DFT results

* Pb3Hf2TiO9 (Pm): HSE06 theoretical band gap 3.9 eV
* zircon-type LuO4P (I41/amd): PBEsol volume 11 Å³/atom; vs measured: volume = 11.44 Å³/atom (298 K, diffraction)
* strontium hafnium zirconium oxide (Sr2HfZrO6) (I4/m): PBEsol (remark: without LO-TO splitting) top optical phonon 813 cm-1
* wurtzite MgO, sheared by +4.5% between the [11-20] and [1-100] axes: PBE energy relative to the unstrained cell 3.708 meV/atom, shear stress 2.107 GPa
* Eu2BN2I (P21/m): PBE+U energy of formation -1.5 eV/atom
* nickel silicide (NiSi2) (Fm-3m), (111) plane strained biaxially by +1.5%: GFN1-xTB (tight binding) energy relative to the unstrained cell 2.497 meV/atom, mean in-plane stress, positive in tension 1.622 GPa
* BiSbSe2Te (R3m): revPBE+D3 energy of formation -0.3 eV/atom
* Ga4AlAs4Sb (Imm2), -3.6% uniaxial strain along [001]: PBE volume 25 Å³/atom
* Mn (Im-3m), external pressure of 3 GPa: SCAN net moment 0.9 μB/atom
* Fe3Co2Mn intermetallic (P-3m1): PBEsol net moment 2.1 μB/atom
* AlBCTe (P3m1): LDA density of states within about 0.2 eV of the Fermi level 0.257 states/eV per atom, mean Fermi velocity 10.31 10⁵ m/s
* GePt4Si3 (Pmc21), +1% uniaxial strain parallel to [010]: PBE volume 16 Å³/atom
* Na8IrPtO8 (P4/m), +3.6% uniaxial strain along [110], other dimensions held: PBEsol (remark: doubtful: a missing or small moment may come from starting with too little spin, or none) density of states within about 0.4 eV of the Fermi level 0.778 states/eV per atom
* cobalt platinum nickel silicide (CoPt2Ni3Si6) (P4mm), under biaxial strain of +1% in the (001) plane, other dimensions fixed: PBEsol mean distance to the nearest neighbour 2.333 Å, shortest distance from Si to its first shell of neighbours 2.238 Å, longest distance from Si to its first shell of neighbours 2.839 Å
* hafnium titanium oxide (HfTiO4) (I-4m2), (001) plane strained biaxially by +1.6%: LDA strain normal to the (001) plane -2.093 %
* cubic LaO3Ti, under biaxial strain of +2.4% in the (001) plane, other dimensions fixed: r2SCAN+rVV10 density of states within about 0.2 eV of the Fermi level 0.432 states/eV per atom, energy relative to the unstrained cell 17.99 meV/atom, mean in-plane stress, positive in tension 9.820 GPa
* rock-salt TaC (Fm-3m): PET-OMAD-S (machine-learned potential) (remark: without LO-TO splitting) top optical phonon 565 cm-1
* Cu2IP (P-6m2), external pressure of 1.5 GPa: PBE+D3(BJ) change in volume -3.330 %
* Al4SSeTe2 (P3m1): PBEsol+D3(BJ) (remark: doubtful: it includes the strain energy of another functional's geometry) energy of formation -0.5 eV/atom
* HfZrSe2Te2 (Pm), -0.8% uniaxial strain along [001]: PBE+D3(BJ) longest distance from Hf to its first shell of neighbours 2.885 Å, mean transverse strain 0.142 %
* GeO4Ti (Cmmm): PBE (remark: doubtful) mean electronic relative permittivity 6.028, long-wavelength refractive index (mean over directions) 2.455
* indium gallium aluminum phosphide (In3GaAl2P6) (P3m1): LDA lowest optical phonon at the zone centre (negative if imaginary) 39.45 cm⁻¹
* lanthanum ruthenium aluminum oxide (La2RuAlO6) (P4/mmm): RPBE (remark: doubtful: it includes the strain energy of another functional's geometry) energy of formation -2.4 eV/atom
* yttrium tantalum oxide (YTaO4) (P-4m2): HSEsol theoretical smallest direct gap 4.191 eV; vs measured: YTaO4 (C2/c): optical gap = 5.0 eV (single crystal, absorption edge from Tauc plots of polarized transmittance)